Simulation summary

formula & space group & case & theory & result & experiment \\
\hline
Co1 Mn1 Ni3 Pd3 & P-4m2, tetragonal & - & PET-OMat-S (machine-learned potential) & volume 12.9 Å³/atom & - \\
Ge1 Sc2 Se1 Te3 & Imm2, orthorhombic & - & DFT (r2SCAN) & volume 28.1 Å³/atom & - \\
Cr3 Si4 V1 & R3, rhombohedral & - & PW91 & energy of formation -0.28 eV/atom & - \\
LaYH6O6 & P-6 & - & HSE06@PBE & calculated smallest direct gap 5.502 eV & - \\
WMo2ReS8 & P-6m2 & +2.4% biaxial strain in the (0001) plane, other dimensions held & PBE+D3(BJ) & density of states within about 0.4 eV of the Fermi level 0.272 states/eV per atom; energy relative to the unstrained cell 12.40 meV/atom; mean in-plane stress, positive in tension 4.594 GPa & - \\
cubic zinc telluride & - & (110) plane strained biaxially by +1% & WC & calculated band gap 1.07 eV & unstrained ZnTe (F-43m): band gap = 2.26 eV \\
C1 Ge3 Si3 Sn1 & Cm, monoclinic & (010) plane strained biaxially by -0.75% & DFT-PBEsol & volume 19.3 Å³/atom & - \\
Al3 Ga1 In1 N5 & R3m, rhombohedral & (0001) plane strained biaxially by +1% & DFT-PBE & volume 12.1 Å³/atom & - \\